Crystal	Symmetry	System	Theory	Remark	Result	lab value
tetragonal AlRhRuMo	P4mm	-	r²SCAN	-	DOS near EF (about ±0.2 eV) 0.627 states/eV per atom; Fermi-surface average of vF 4.992 10⁵ m/s; Drude plasma energy ħω_p averaged over directions 5.928 eV; intraband plasma frequency ωp (E ∥ ab) 6.206 eV; free-carrier plasma energy in the c direction 5.328 eV; ρ0λ averaged over transport directions 7.974 10⁻¹⁶ Ω m²	-
CaCuP	P63/mmc	-	GGA-PBEsol	doubtful	DOS near EF (about ±0.2 eV) 0.108 states/eV per atom	-
tetragonal SnCuNi	I4mm	using the NiCuAl cell parameters	BLYP	-	DOS near EF (about ±0.2 eV) 0.336 states/eV per atom; Fermi-surface average of vF 7.257 10⁵ m/s	-
trigonal HfTiCN	P3m1	-	GGA-PBEsol	-	DOS near EF (about ±0.2 eV) 0.397 states/eV per atom; Fermi-surface average of vF 4.074 10⁵ m/s; isotropic shear modulus μ (Hill approximation) 153.8 GPa; E_VRH 384.9 GPa; elastic stiffness constant C11 496.9 GPa; elastic stiffness constant C12 151.4 GPa	-
HfZr2C2N	P3m1	-	r²SCAN	-	DOS near EF (about ±0.2 eV) 0.160 states/eV per atom; isotropic shear modulus μ (Hill approximation) 187.1 GPa; E_VRH 447.1 GPa; elastic stiffness constant C11 496.2 GPa; elastic stiffness constant C12 121.1 GPa; elastic stiffness constant C13 120.5 GPa	-
PtIn2	Fm-3m	-	GGA-PBE	-	DOS near EF (about ±0.2 eV) 0.378 states/eV per atom; Fermi-surface average of vF 11.36 10⁵ m/s	-
trigonal Cu3Pt2	P-3m1	-	WC	doubtful	DOS near EF (about ±0.2 eV) 0.696 states/eV per atom	-
NbGa3	I4/mmm	on the lattice of NbAl3	GGA-PBEsol	-	DOS near EF (about ±0.2 eV) 0.161 states/eV per atom; Fermi-surface average of vF 3.393 10⁵ m/s	-
kotulskite (PdTe)	P63/mmc	-	optB88-vdW	-	DOS near EF (about ±0.2 eV) 0.534 states/eV per atom; Fermi-surface average of vF 5.489 10⁵ m/s	-
rock-salt HfC	Fm-3m	ε_biax = -0.5% in the (110) plane	GGA-PBEsol	-	DOS near EF (about ±0.2 eV) 0.145 states/eV per atom; Drude plasma energy ħω_p averaged over directions 3.523 eV; ρ0λ averaged over transport directions 27.09 10⁻¹⁶ Ω m²; energy relative to the unstrained structure 1.065 meV/atom; avg. in-plane stress (+ = tension) -2.828 GPa	-
A15 Mo3Si	Pm-3n	-	PBE+rVV10L	doubtful	DOS near EF (about ±0.2 eV) 0.502 states/eV per atom	-
tetragonal TiWC2	P-4m2	-	GGA-PBE	-	DOS near EF (about ±0.2 eV) 0.453 states/eV per atom; Fermi-surface average of vF 4.707 10⁵ m/s	-
tetragonal Pt2Mo5Nb	P-4m2	-	LDA+SOC	-	DOS near EF (about ±0.2 eV) 1.105 states/eV per atom	-
cubic AuRb3O	Pm-3m	using the K3AuO cell parameters	GGA-PBEsol	-	DOS near EF (about ±0.2 eV) 0.258 states/eV per atom	-
PbSe2	P42/mnm	-	LAK	-	DOS near EF (about ±0.2 eV) 0.460 states/eV per atom	-
C54-TiSi2	-	ε_biax = +1% in the (001) plane	BLYP	-	DOS near EF (about ±0.2 eV) 0.387 states/eV per atom; energy relative to the unstrained structure 2.149 meV/atom; avg. in-plane stress (+ = tension) 2.288 GPa	-
trigonal Al2Nb4CN	P-3m1	-	GGA-PBE	-	DOS near EF (about ±0.2 eV) 0.412 states/eV per atom	-
RhPtAgAl3	P4mm	-	r²SCAN	-	DOS near EF (about ±0.2 eV) 0.341 states/eV per atom	-
CsCl-type CaPd	-	-	GGA-PBEsol	-	DOS near EF (about ±0.2 eV) 0.401 states/eV per atom; isotropic shear modulus μ (Hill approximation) 20.95 GPa; E_VRH 56.58 GPa; elastic stiffness constant C11 78.93 GPa; elastic stiffness constant C12 55.01 GPa; elastic stiffness constant C44 30.48 GPa	-
hexagonal ordered Ta0.5Nb0.5B	P-6m2	using the TaNbC2 cell parameters	GGA-PBEsol	-	DOS near EF (about ±0.2 eV) 0.204 states/eV per atom; Fermi-surface average of vF 4.100 10⁵ m/s; Drude plasma energy ħω_p averaged over directions 2.777 eV; intraband plasma frequency ωp (E ∥ ab) 2.272 eV; free-carrier plasma energy in the c direction 3.579 eV; ρ0λ averaged over transport directions 37.30 10⁻¹⁶ Ω m²	-
CaAuBi	F-43m	-	r²SCAN+D3(BJ)	-	DOS near EF (about ±0.2 eV) 0.093 states/eV per atom	-
tetragonal ZrVCSi	P4/mmm	-	GGA-PBE	-	DOS near EF (about ±0.2 eV) 0.590 states/eV per atom; Fermi-surface average of vF 3.155 10⁵ m/s	-
WSiC2	P3m1	on the lattice of WAlC2	GGA-PBEsol	-	DOS near EF (about ±0.2 eV) 0.325 states/eV per atom; Fermi-surface average of vF 3.829 10⁵ m/s; Drude plasma energy ħω_p averaged over directions 3.552 eV; intraband plasma frequency ωp (E ∥ ab) 3.578 eV; free-carrier plasma energy in the c direction 3.499 eV; ρ0λ averaged over transport directions 19.64 10⁻¹⁶ Ω m²	-
γ-AlTi	-	at a pressure of 20 GPa	vdW-DF-cx	-	DOS near EF (about ±0.2 eV) 0.834 states/eV per atom; Fermi-surface average of vF 3.969 10⁵ m/s; Drude plasma energy ħω_p averaged over directions 5.415 eV; intraband plasma frequency ωp (E ∥ ab) 5.566 eV; free-carrier plasma energy in the c direction 5.100 eV; ρ0λ averaged over transport directions 7.750 10⁻¹⁶ Ω m²	-
cubic In2Au	Fm-3m	at a pressure of 2 GPa	LAK	-	DOS near EF (about ±0.2 eV) 0.281 states/eV per atom; Fermi-surface average of vF 13.18 10⁵ m/s	-
WMoN	R3m	-	WC	-	DOS near EF (about ±0.2 eV) 0.545 states/eV per atom; Fermi-surface average of vF 4.063 10⁵ m/s	-
Heusler ZrNi2Ga	Fm-3m	-	GGA-PBEsol	-	DOS near EF (about ±0.2 eV) 0.790 states/eV per atom; Fermi-surface average of vF 3.219 10⁵ m/s	-
AlB2-type TiB2	P6/mmm	at a pressure of 3 GPa	GGA-PBEsol	-	DOS near EF (about ±0.2 eV) 0.128 states/eV per atom; Drude plasma energy ħω_p averaged over directions 3.604 eV; intraband plasma frequency ωp (E ∥ ab) 3.710 eV; free-carrier plasma energy in the c direction 3.382 eV; ρ0λ averaged over transport directions 22.91 10⁻¹⁶ Ω m²; product of resistivity and electron mean free path in the ab plane 21.06 10⁻¹⁶ Ω m²	-
orthorhombic PtIrMoW	Pmm2	using the WMoIrCu cell parameters	GGA-PBEsol	-	DOS near EF (about ±0.2 eV) 0.474 states/eV per atom; Fermi-surface average of vF 5.596 10⁵ m/s; Drude plasma energy ħω_p averaged over directions 5.691 eV; ρ0λ averaged over transport directions 9.591 10⁻¹⁶ Ω m²	-
RuIr	P-6m2	-	GGA-PBEsol	-	DOS near EF (about ±0.2 eV) 0.914 states/eV per atom; Fermi-surface average of vF 5.298 10⁵ m/s; isotropic shear modulus μ (Hill approximation) 180.3 GPa; E_VRH 465.8 GPa; elastic stiffness constant C11 666.5 GPa; elastic stiffness constant C12 220.8 GPa	-
Cu	-	ε_biax = -2.4% in the (001) plane	r²SCAN	-	DOS near EF (about ±0.2 eV) 0.283 states/eV per atom; Fermi-surface average of vF 11.44 10⁵ m/s; Drude plasma energy ħω_p averaged over directions 9.315 eV; intraband plasma frequency ωp (E ∥ ab) 9.292 eV; free-carrier plasma energy in the c direction 9.361 eV; ρ0λ averaged over transport directions 6.501 10⁻¹⁶ Ω m²	unstrained Cu (Fm-3m): plasma energy = 8.9 eV, plasma energy = 8.8 eV (by fitting optical data), plasma energy = 9.3 eV (optical constants)
CdSe	Fm-3m	-	revPBE+D3(BJ)	doubtful	DOS near EF (about ±0.2 eV) 0.148 states/eV per atom	-